compound	symmetry	system	expt.	theory	remark	result
C15 YPt2	-	-	volume = 18.34 Å³/atom (diffraction)	PET-MAD-S 1.6 (machine-learned potential)	-	volume per atom 18.6 Å³ per atom
Co2IrAl3	P-3m1	-	-	PET-OMAD-S (machine-learned potential)	-	volume per atom 12.1 Å³ per atom
ordered Mg0.5Zn0.5O	P-4m2	under biaxial strain of -1.6% in the (100) plane	-	PW91	-	hole effective mass m_h* harmonically averaged over directions 0.805 mₑ; strain-induced change in total energy 4.212 meV per atom; mean in-plane stress (negative in compression) -3.332 GPa
AuCuIn	F-43m	-	-	DFT-LDA	-	volume per atom 19.0 Å³ per atom
RbO3I	R3m	-	-	r²SCAN	-	bulk modulus K 28 GPa
AgNi2Sn	Fm-3m	-	-	GGA-PBEsol	-	ΔH_f -0.08 eV atom⁻¹
CaPd2Ge2	I4/mmm	-	-	PET-OMAD-S (machine-learned potential)	-	Hill-averaged shear modulus G_H 29.15 GPa; Young's modulus E in the Hill approximation 79.10 GPa; elastic stiffness coefficient c11 138.6 GPa; elastic stiffness coefficient c12 47.39 GPa; elastic stiffness coefficient c13 79.04 GPa; elastic stiffness coefficient c33 150.4 GPa
RbSe2	I4/mmm	-	-	MACE-MPA-0 (machine-learned potential)	without LO-TO splitting	highest Γ-point phonon frequency 286 1/cm